How well do first-principles methods describe Ca3Rh4Al12 (P63/mmc)?

### Volume
| source | value | notes |
|---|---|---|
| r²SCAN | 16.85 Å³/atom | calculated |
| expt. | 16.95 Å³/atom | 293 K, diffraction |